First-principles data

With r²SCAN+rVV10, we obtain for LaCuTe2 (P21/c, No. 14) a bulk modulus of 52 GPa.

With r2SCAN, we obtain for TaPt2 (Cmcm, No. 63) a volume of 16.1 Å³ per atom. Experiment gives TaPt2 (Cmcm) a volume of 15.90 Å³/atom (diffraction).

With PBE0, we obtain for YOF (Pnma, No. 62) a formation energy of -4.01 eV per atom. In experiments on YOF (R-3m), the formation enthalpy is -1235 kJ/mol (powder, 298 K, oxide melt drop solution calorimetry).

Calculations on Lu2Mg2O5 (Cmcm, No. 63) with r2SCAN yield a volume of 11.4 Å³ per atom.